compound, space group, system, method, remark, result, experiment
KLa5C2Cl10, P21/c, interstitial H, "the study of a defect (r²SCAN+rVV10, against HSE06's band edges)", -, "formation energy of interstitial H⁺ at the valence-band top -0.09 eV; defect's formation energy in mid-gap, under the growth that favours it 1.07 eV", -
W3GaSi5, C2, -, r2SCAN meta-GGA, -, volume 13.6 Å³ per atom, -
Ca2CdO3, C2/c, -, r2SCAN meta-GGA, -, net moment 0.00 μB per atom, -
Ti7Mg2O15, "P2_1/m, #11", -, r2SCAN meta-GGA, -, shear modulus 76 GPa; Young's modulus 199 GPa, -
Pd2Nb3Te, "I4/mmm, #139", -, r2SCAN meta-GGA, -, computed band gap 0.00 eV, -
CdAl6As4Se4, F-43m, -, r²SCAN+rVV10, -, net moment 0.00 μB per atom, -
AlSc4Y7N12, "P3m1, #156", -, r²SCANh, -, computed band gap 1.46 eV, -
MnN, P4/mmm, -, r2SCAN meta-GGA, the magnetic order is undecided, largest atomic moment 3.43 μB; magnetisation 0.23 T; size of the spin polarisation at Fermi level 21 %; lead of parallel spins over the best other order -171 meV per magnetic atom, "MnN (theta-MnN, tetragonally distorted NaCl type, I4/mmm): ordered moment 3.3 μB (for Mn, 300 K, neutron powder diffraction)"